First-principles data

Crystal, Space group, Case, experiment, Functional, Remark, Result
MnPt7, I4/mmm, "neutral O interstitial, 32-atom cell", -, r²SCAN, doubtful, net spin magnetic moment per cell 0.415 μ_B
La2RuZn3, R-3m, "neutral v_La defect, periodic cell with 24 atoms", -, r2SCAN-L, -, density of electronic states g(E) within roughly 0.4 eV on either side of the Fermi level 0.652 states/eV per atom
SrRuGe3, I4mm, "Cu_Ru defect, 1 out of 5", -, r²SCAN, -, density of electronic states g(E) within roughly 0.4 eV on either side of the Fermi level 0.433 states/eV per atom
In4Al3P6As, R3m, "neutral v_In defect (site 2 of 4), periodic cell with 42 atoms", -, PBEsol, doubtful, net spin magnetic moment per cell 0.218 μ_B; largest local spin magnetic moment μ_spin 0.035 μ_B
anti-CdI2-type dititanium monoxide, P-3m1, -, -, r²SCAN, -, density of electronic states g(E) within roughly 0.4 eV on either side of the Fermi level 0.356 states/eV per atom
Hf3Fe2In, P4/mmm, "(101) surface, slab thickness = 11.7 Å", -, r²SCAN, -, E_surf 2.1 J/m2
Co3Pd2Ni3, P3m1, -, -, PBEsol, -, ΔE_f 0.1 eV/atom
Pd7Au3, C2/m, "(100) surface, 14.0 Å film", -, PBEsol, -, density of electronic states g(E) within roughly 0.2 eV on either side of the Fermi level 1.378 states/eV per atom
FrCdCl3, Pm-3m, "Li substituting for Cd, 1 in 8", -, r²SCAN, -, "a 5.275 angstrom; ⟨d_NN⟩ (dopant site, 6-fold coordination) 2.712 angstrom; change in average atomic volume -0.555 %"
Mg2GaPN4, Pmn21, -, -, PBEsol, -, bulk modulus B 164 GPa
K2CdSnS4, I-42m, "(001) surface, slab thickness = 13.4 Å", bulk K2CdSnS4 (monoclinic): band gap 2.2 eV, r2SCAN+D3(BJ), -, theoretical bandgap energy 0.6 eV
AuPb3, I-42m, "(110) surface, 8.5 Å film", "bulk AuPb3 (I-42m): band gap 0 eV (a metal, no gap)", r²SCAN, -, theoretical bandgap energy 0.0 eV
Ge6Si3C, I-4m2, "B substituting for C, 1 in 5", -, HSE06, -, density of electronic states g(E) within roughly 0.4 eV on either side of the Fermi level 0.092 states/eV per atom
Ga2SiSe, I-42d, "(110) surface, slab thickness = 10.0 Å", -, r2SCAN+rVV10, -, E_surf 0.9 J/m2
MgLaPdAg, R3m, "(11-20) surface, 9.3 Å film", -, r2SCAN+rVV10, doubtful: it includes the strain energy of another functional's geometry, E_surf 1.1 J/m2
ScCoP, Pnma, "(010) surface, slab thickness = 9.3 Å", -, HISS, -, theoretical bandgap energy 0.0 eV
La2IrGe3, P6/mmm, "Hf_La defect (next to 12 Ge), 1 out of 8", -, PET-MAD-S 1.6 (machine-learned potential), -, substitutional energy 2.4 eV
NaLiPo, P4/nmm, "P_Po defect, 1 out of 8", -, AM05, doubtful: it includes the strain energy of another functional's geometry, substitutional energy 2.0 eV
Al5PAsSb3, Imm2, "(010) surface, 4.2 Å film", -, SOGGA, doubtful: it includes the strain energy of another functional's geometry, E_surf 0.6 J/m2
CsCrTe2, C2/m, -, -, PBEsol+SOC, -, largest local spin magnetic moment μ_spin 3.158 μ_B; maximum magnitude of the site-projected orbital moment 0.021 μ_B
Ba3Se2Po, P-3m1, "neutral v_Ba defect (next to 6 Se), supercell size: 24 atoms, reference: pure elements", -, PBEsol, -, energy of formation 6.0 eV
Ta2NbSi2, P4/mbm, -, -, HSE06, -, density of electronic states g(E) within roughly 0.4 eV on either side of the Fermi level 0.423 states/eV per atom
Pt3Pd2Zn4, P-3m1, "neutral v_Zn defect (next to 3 Pd, 4 Pt and 1 Zn), supercell size: 36 atoms, reference: pure elements", -, LDA, doubtful: it includes the strain energy of another functional's geometry, energy of formation 2.7 eV
RbLiCl2, P4/nmm, "(100) surface, slab thickness = 4.7 Å", -, v2-sregTM, -, conduction band minimum below the vacuum level 1.4 eV
Zr2TiIr2In3, Amm2, "Nb_Zr defect, 1 out of 6", -, PBEsol, -, density of electronic states g(E) within roughly 0.4 eV on either side of the Fermi level 0.519 states/eV per atom
RhZn2Al6, P31m, "neutral v_Al defect (4-fold site), periodic cell with 27 atoms", -, r²SCAN, -, average outward displacement of the defect's nearest neighbors 0.033 angstrom; maximum host-atom displacement 0.130 angstrom
CdGa4Sb4S, R3m, "(11-20) surface, slab thickness = 6.4 Å", -, r²SCAN, -, conduction band minimum below the vacuum level 4.4 eV
NaH3PNO3, P6_3, -, -, vdW-DF2, -, theoretical maximum bandgap in the neighbourhood of the Fermi energy 5.126 eV; theoretical HOMO-LUMO gap 5.126 eV
NaHgPS4, I-4, -, -, PET-OMat-S (machine-learned potential), without LO-TO splitting, maximum zone-center phonon frequency (no LO-TO splitting) 515 cm^-1
Ta2VMo3, P4/mmm, "(110) surface, slab thickness = 8.9 Å", -, PBEsol, -, theoretical bandgap energy 0.0 eV
LaTeO4F, C2/m, -, -, r2SCAN+D3(BJ)-ATM, -, ΔE_f -2.3 eV/atom
Al8SiCN4S2, Amm2, -, -, PBEsol, -, density of electronic states g(E) within roughly 0.4 eV on either side of the Fermi level 0.131 states/eV per atom; Al4CN2S–Al4SiN2S mixing energy (I-42m endmembers as reference) 27.88 meV per atom